DyCu2Pb2 [I4/mmm]
functional: PBEsol
magnetic moment: 0.9 μB/atom

orthorhombic H11 Na2 O8 P1 [Pmn2_1], uniaxially strained by +1.5% along [100]
functional: PET-OMat-S+D3(BJ) (machine-learned potential)
energy relative to the unstrained cell: 0.331 meV/atom
uniaxial stress, positive in tension: 0.729 GPa

monoclinic O10 P3 Pb2 [Cm]
functional: r2SCAN
lattice constant a: 5.534 Å
lattice constant b: 14.80 Å
lattice constant c: 4.910 Å
density: 5.567 g/cm³
mean distance to the nearest neighbour: 1.636 Å
β of the conventional cell: 98.17 °

orthorhombic intermetallic Ca2LaIr [Cmcm]
functional: r2SCAN
formation energy: -0.4 eV/atom

ZnPtF6 [R-3]
functional: PBEsol
density: 6.230 g/cm³
mean distance to the nearest neighbour: 1.955 Å
lattice constant a: 5.022 Å
lattice constant c: 13.71 Å
mean distance from the Zn site to its 6 nearest neighbours: 2.021 Å
lab value: density 6.31 g/cm³ (LiSbF6 type, powder), a = 4.98, c = 13.82 Å (diffraction)

monoclinic Ca2RuBiO6 (calcium ruthenium bismuth oxide) [C2/m]
functional: LDA
remark: doubtful
formation energy: -2.3 eV/atom

cubic intermetallic Ni2CuSn [Fm-3m], uniaxially strained by +2% along [110]
functional: optB88-vdW
volume: 14 Å³/atom
lab value: unstrained Ni2CuSn (Fm-3m): volume 13.05 Å³/atom (diffraction)

tetragonal intermetallic Gd2Au2In [P4/mbm]
functional: HSE06
volume: 24 Å³/atom

cubic intermetallic Cr3Pd [Pm-3n]
functional: SCAN+rVV10
formation energy: 0.4 eV/atom

cubic Au1 Ge1 Sb1 [P2_13]
functional: PBEsol
density: 9.934 g/cm³
mean distance to the nearest neighbour: 2.622 Å
lattice constant a: 6.396 Å
mean distance from the Ge site to its 4 nearest neighbours: 2.614 Å

Ti2SiMoC4 [C2/m]
functional: r2SCAN
elastic Debye temperature: 888.1 K

orthorhombic Sb1 Sc2 Te1 [Pmmn]
functional: OFR2
theoretical band gap: 0.0 eV

tetragonal AuAlTe2 (gold aluminum telluride) [I-42d]
functional: PBEsol
lowest optical phonon at the zone centre (negative if imaginary): 23.49 cm⁻¹

thiourea (thiocarbamide) [Pnma], uniaxially strained by +1.2% along [001]
functional: PET-MAD-S 1.6+D3(BJ) (machine-learned potential)
energy relative to the unstrained cell: 0.082 meV/atom
uniaxial stress, positive in tension: 0.210 GPa

tetragonal CH4N2Se [P-42_1m]
functional: r2SCAN+D4
remark: doubtful: the result may have an error that comes from the set-up or the analysis
electron effective mass: 1.85 m_e

tetragonal SrMg2PbGe (strontium magnesium lead germanide) [I4mm]
functional: PBEsol
remark: doubtful: the average over energy may be far from the value at the Fermi level itself, and can even change the other way
density of states within about 0.4 eV of the Fermi level: 0.373 states/eV per atom

monoclinic Mg2Ta2O7 (magnesium tantalum oxide) [C2/m]
functional: HSE06
remark: doubtful: it includes the strain energy of another functional's geometry
formation energy: -2.9 eV/atom

tetragonal intermetallic Pt3Ni5 [P4/mmm]
functional: r2SCAN
magnetic moment: 0.6 μB/atom

monoclinic Pd1 Se3 Sn1 Te1 [P2_1], uniaxially strained by +2% along [010]
functional: rev-vdW-DF2
density of states within about 0.4 eV of the Fermi level: 0.283 states/eV per atom

AgNi3Cu2 [P-3m1]
functional: PBEsol
lowest optical phonon at the zone centre (negative if imaginary): 92.81 cm⁻¹

tetragonal intermetallic HfAu5Zn4 [P4/mmm], (001) in-plane biaxial strain of -2%
functional: MACE-MPA-0 (machine-learned potential)
volume: 17 Å³/atom

rhombohedral Al1 As6 Ga6 Sb1 [R3m]
functional: r2SCAN
lattice constant a: 4.057 Å
lattice constant c: 69.57 Å
density: 5.107 g/cm³
mean distance to the nearest neighbour: 2.464 Å
shortest distance from Ga to its first shell of neighbours: 2.443 Å
longest distance from Ga to its first shell of neighbours: 2.644 Å

Ga6P2BiSb3 [P3m1]
functional: r2SCAN
formation energy: -0.2 eV/atom

orthorhombic MgZn2Te3 (magnesium zinc telluride) [Imm2]
functional: HSEsol
theoretical band gap: 2.5 eV

tetragonal PtNi2Si (platinum nickel silicide) [I-4m2]
functional: PBEsol
density of states within about 0.2 eV of the Fermi level: 0.654 states/eV per atom
mean Fermi velocity: 3.671 10⁵ m/s

monoclinic Ge3 Pb1 S1 Se3 [Cm], uniaxially strained by -2.25% along [010]
functional: HSE06
longest distance from Se to its first shell of neighbours: 3.430 Å
mean transverse strain: 1.055 %

orthorhombic Al2 Ga1 Ge1 Pt1 Sc3 Sn1 [Ima2]
functional: MS-PBEl
remark: doubtful: it includes the strain energy of another functional's geometry
formation energy: -0.8 eV/atom

monoclinic As4 S3 Se2 [C2/c], uniaxially strained by -1.2% along [100]
functional: rev-vdW-DF2
onset of strong absorption (10 per μm): 1.405 eV
reflectance at 589 nm: 41.92 %
refractive index at 589 nm: 3.966
refractive index at 193 nm: 1.587
extinction coefficient at 193 nm: 1.859

cubic Y3PbC (yttrium lead carbide) [Pm-3m], (110) in-plane biaxial strain of +1.6%
functional: PET-MAD-S 1.6 (machine-learned potential)
energy relative to the unstrained cell: 6.498 meV/atom
mean in-plane stress, positive in tension: 2.707 GPa

triclinic Zn5HgS6 (zinc mercury sulfide) [P1]
functional: PET-OMAD-S (machine-learned potential)
shear modulus (Hill average): 32.96 GPa
Young's modulus (Hill average): 86.76 GPa
Poisson's ratio (Hill average): 0.316
longitudinal speed of sound in a polycrystal: 4.721 km/s
transverse speed of sound in a polycrystal: 2.449 km/s
elastic Debye temperature: 310.7 K

rhombohedral intermetallic Sc4RhCo2Hg [R-3m]
functional: HSE12
density of states within about 0.2 eV of the Fermi level: 0.280 states/eV per atom
spin polarisation near the Fermi level: 23.36 %
largest spin moment on one atom: 1.869 μB

triclinic Ag4 O8 Si1 Sn1 Zn2 [P1], (100) in-plane biaxial strain of -2.4%
functional: HSE06
lattice constant a: 5.727 Å
lattice constant b: 5.543 Å
lattice constant c: 7.006 Å
density: 6.250 g/cm³
mean distance to the nearest neighbour: 1.946 Å
shortest distance from Sn to its first shell of neighbours: 1.943 Å